First-principles data

formula  space group  system  theory  remark  volume [Å³ per atom]  measured
Ti₃NbRu  R3m, rhombohedral  -  PBEsol  -  15.6  -
CuAl  P4/mmm, tetragonal  -  HSE06  doubtful: this method may have relaxed the cell to another structure than the given one  13.5  CuAl (C2/m): volume 14.03 Å³/atom (diffraction)
Ba2LaPt3Sn3  R32  -  PET-MAD-S 1.6 (machine-learned potential)  -  28.1  -
ordered Ca₃Si₀.₅Ge₀.₅O  Imm2, orthorhombic  at 2 GPa  vdW-DF3-opt1  -  19.7  -
monoclinic LaNbO₄  -  -  MACE-MPA-0 (machine-learned potential)  -  14.4  volume 13.95 Å³/atom (diffraction)
CdMg₅S₄Te₂  P3m1, trigonal  -  SevenNet-0 (machine-learned potential)  -  27.2  -
ordered Si₀.₅Ge₀.₃₇₅Sn₀.₁₂₅  Pm, monoclinic  -  r²SCAN-L  -  22.8  -
ordered Hf₀.₅Zr₀.₅AgCuAl  P4̄m2, tetragonal  -  PET-OMAD-S (machine-learned potential)  -  16.1  -
CsCuTe  P63/mmc  -  PET-OMat-S+D3(BJ) (machine-learned potential)  -  32.5  -
chalcopyrite CuAlSe₂  -  -  rVV10  -  22.5  volume 21.54 Å³/atom (diffraction)
BSe  P3̄m1, trigonal  -  LDA  -  16.0  -
Mo₂PtRh  Cmmm, orthorhombic  -  HISS  -  14.4  -
A15 V₃Sn  -  +1% biaxial strain in the (001) plane  LDA  -  14.5  unstrained V3Sn (Pm-3n): volume 15.23 Å³/atom (diffraction)
Ta₈MnMo  P1̄, triclinic  at 5 GPa  MACE-MPA-0 (machine-learned potential)  -  16.8  -
ZnIn2S2Se2  C2  -  PBEsol  -  25.0  -
Cu2ZnSnS4  I-4  +1% uniaxial strain along [001]  SevenNet-l3i5 (machine-learned potential)  -  20.4  unstrained Cu2ZnSnS4 (I-4): volume 20.02 Å³/atom (293 K, diffraction)
AuAsTe₄  C2/m, monoclinic  +0.75% uniaxial strain along [100]  r²SCAN  -  27.0  -
ScBS3  C2/m  -  PBEsol  -  15.9  -
Ti3Ir2Ge3  P-62m  -  r²SCAN  -  15.8  -
TiCuAl2  R3m  -  revTPSS  -  14.6  -
ordered BeZnSe₁.₅Te₀.₅  R3m, rhombohedral  -  HSE06  -  21.4  -
ordered PtSe₀.₅S₀.₅  Fmmm, orthorhombic  -  r²SCAN  -  20.1  -
YCuNiP₂  I4̄m2, tetragonal  -  optB88-vdW  -  15.0  -
ordered Cd₀.₇₅Hg₀.₂₅S₀.₇₅Se₀.₂₅  R3m, rhombohedral  -  PBEsol  -  25.7  -